Simulation summary

scandium orthoaluminate perovskite by r²SCAN -> calculated electronic band gap 5.19 eV
α-manganese monoarsenide (P6₃/mmc, no. 194) by HSEsol -> volume 18.0 Å³/atom; vs measured: MnAs (Pnma): volume 16.73 Å³/atom (diffraction)
terbium iron garnet (TbIG) by optB86b-vdW -> elastic stiffness coefficient c33 253 GPa, elastic stiffness coefficient c44 68.0 GPa, elastic stiffness coefficient c66 68.0 GPa
Heusler Ni2HfAl (Fm-3m) by HSE06 -> enthalpy of formation -0.64 eV/atom; vs measured: formation enthalpy -232.8 kJ/mol (high-temperature direct synthesis calorimetry)
rutile tin(IV) oxide (P4₂/mnm, no. 136) by r2SCAN, at 300 K with vibrations -> volume 12.2 Å³/atom; vs measured: volume 11.92 Å³/atom (diffraction)
copper indium ditelluride (I4̄2d, no. 122) by revTPSS -> enthalpy of formation -0.16 eV/atom; vs measured: formation enthalpy -107.1 kJ/mol
copper cobalt tin sulphide (I4̄2m, no. 121) by r2SCAN+rVV10 -> site-resolved spin magnetic moment of Co 2.22 μB
CuSO4 (Pnma) by vdW-DF3-opt2 -> enthalpy of formation -1.14 eV/atom; vs measured: formation enthalpy -771.4 kJ/mol, or -1.333 eV/atom (orthorhombic)